In experiments on RuSi0.5Ge0.5 (alloy, P213), the band gap is 0.2 eV (electrical transport). Ru2GeSi (space group P21, monoclinic) was studied in HSE03, where its calculated minimum direct band gap equals 0.566 eV.
Be4TeO7 (space group F-43m, cubic) ((111) in-plane biaxial strain of -0.5%) was studied in HSE06@PBE, where its calculated minimum direct band gap equals 3.352 eV.
cubic caesium tin bromide (+1% axial strain in the [110] direction) was studied in GLLB-SC, where its calculated minimum direct band gap equals 1.413 eV.
Within GGA-PBEsol, In3Ga2P5 (space group R3m, rhombohedral) (-4.5% biaxial strain in (0001), no Poisson relaxation) is found to have a calculated minimum direct band gap of 0.883 eV.
A 2D sheet of SnPtS4 (biaxially strained in plane by +1%) was studied in GGA-PBE, where its calculated minimum direct band gap equals 1.716 eV.
Within GFN1-xTB (tight binding), WMo3S5Se3 (space group Pm, monoclinic) (+6.75% shear deformation between [010] and [001]) (remark: doubtful: it relaxed to a cell whose proportions differ from the given one's by over 8%) is found to have a calculated minimum direct band gap of 1.085 eV.
Experimentally, ZnGeN2 (Pna21) has a band gap of 3.2 eV. zinc germanium dinitride (space group R3m, rhombohedral) was studied in HSE, where its calculated minimum direct band gap equals 0.327 eV.
GeSi7 (space group I-42m) was studied in HSE06@PBE, where its calculated minimum direct band gap equals 1.226 eV.
Experimentally, PbS (rocksalt, Fm-3m) has a smallest direct gap of 0.41 eV (300 K). lead sulphide (space group P63mc, hexagonal) was studied in rev-vdW-DF2, where its calculated minimum direct band gap equals 0.615 eV.
Ca2PH (space group P3m1, trigonal) (in the unit cell of Sr2PH) was studied in GGA-PBEsol, where its calculated minimum direct band gap equals 2.051 eV.
Within HSE, Sc2ZnSnO6 (space group P-6m2, hexagonal) (under 2 GPa) is found to have a calculated minimum direct band gap of 1.834 eV.
Experiment gives unstrained MgSe (zincblende, F-43m) a band gap of 4.0 eV. Within AM05, wurtzite magnesium selenide (+4.5% biaxial strain in (11-20), no Poisson relaxation) is found to have a calculated minimum direct band gap of 2.242 eV.
LaYAl2O6 (space group P4/mmm, tetragonal) was studied in LAK, where its calculated minimum direct band gap equals 4.226 eV.
Within HSE, PbCaTi2O6 (space group R3m, rhombohedral) ((0001) in-plane biaxial strain of -3%) is found to have a calculated minimum direct band gap of 3.706 eV.
Within GGA-PBEsol, wurtzite SiGe (space group P63mc) is found to have a calculated minimum direct band gap of 0.404 eV.
Sn3Ge3Si6N16 (space group P1, triclinic) ((010) in-plane biaxial strain of -2.25%) was studied in GGA-PBEsol, where its calculated minimum direct band gap equals 2.700 eV.
SnGe2SiO8 (space group Imm2, orthorhombic) (under 8 GPa) was studied in HSE06@PBE, where its calculated minimum direct band gap equals 4.123 eV.
In the lab, ZnO (P63mc) shows a band gap of 3.2 eV (bulk). Within rSCAN, wurtzite zinc monoxide is found to have a calculated minimum direct band gap of 1.241 eV.
Measurements on InGaO3 (β-Ga2O3 type, C2/m) find a band gap of 3.3 eV (approximate). Within GLLB-SC, InGaO3 (space group R-3, rhombohedral) is found to have a calculated minimum direct band gap of 3.845 eV.
As measured, GaP0.5As0.5 (alloy, F-43m) has a smallest direct gap of 2.04 eV (polycrystal, 1e+17 carriers per cm³, 300 K, electroreflectance). Within PW91, Ga2PAs (space group P-4m2, tetragonal) is found to have a calculated minimum direct band gap of 0.727 eV.
Within HSE06@PBE, Zn3As2S2Cl8 (space group C2/m, monoclinic) (under 4 GPa) is found to have a calculated minimum direct band gap of 3.549 eV.
tetragonal lead titanium oxide ((110) in-plane biaxial strain of +2%) was studied in GW (G0W0@PBE), where its calculated minimum direct band gap equals 4.541 eV.
Within LAK, GeSi3 (space group R-3m, rhombohedral) is found to have a calculated minimum direct band gap of 1.748 eV.
InScAl2Sb4 (space group Pmm2) was studied in revPBE, where its calculated minimum direct band gap equals 0.824 eV.
Within HSE, Ge9Si (space group I-4m2, tetragonal) (+2.25% shear deformation between [001] and [110]) (remark: doubtful: the step to a band edge, which was taken from another method's bands, may not hold here) is found to have a calculated minimum direct band gap of 0.866 eV.
Experiment gives LiCl (NaCl structure, Fm-3m) a band gap of 9.5 eV (approximate value). Within PBE0@PBE, B3 lithium chloride is found to have a calculated minimum direct band gap of 7.982 eV.
Ga7AlP3As5 (space group Cm, monoclinic) (uniaxial strain ∥ [001]: +3%, transverse dimensions constant) was studied in HSE06@PBE, where its calculated minimum direct band gap equals 1.214 eV.
α-LiAlO2 (space group R-3m) (at 6 GPa) was studied in HSE06@PBE, where its calculated minimum direct band gap equals 8.553 eV.
Within HSE06@PBE, ZnCdTe2 (space group R3m, rhombohedral) is found to have a calculated minimum direct band gap of 1.537 eV.
Within GGA-PBE, Li2SrNb2O7 (space group Cmcm, orthorhombic) (-1% axial strain in the [010] direction) is found to have a calculated minimum direct band gap of 1.793 eV.
Within r²SCAN, Ba3Bi2O6 (space group I4/mmm, tetragonal) is found to have a calculated minimum direct band gap of 1.327 eV.
Within HSE, Lu2YSc3O9 (space group P3m1, trigonal) ((0001) in-plane biaxial strain of -3%) is found to have a calculated minimum direct band gap of 5.747 eV.